[GFN1-xTB (tight binding)] rhombohedral ordered Ga0.75Al0.25P [#160], at a pressure of 3 GPa: V/N = 21 A^3/atom
[PBEsol+D3(BJ)] cubic Cd1 Sr1 [#221]: V/N = 30 A^3/atom; vs lab value: volume = 32.07 Å³/atom (diffraction)